Simulation summary

Experiment gives Si2Ti (Fddd) a bulk modulus of 148.9 GPa (single crystal, Hill average of Nakamura's measured elastic constants). At the DFT-r2SCAN level, C40 Si$_{2}$Ti shows a pressure derivative of the highest mode frequency of 4.3 cm-1/GPa, a Grueneisen coefficient of the highest-lying vibrational mode of 1.65, a γ$_{min}$ for phonon modes with ω ≥ 50 cm-1 of 0.0 and a bulk modulus (K) of 150 GPa.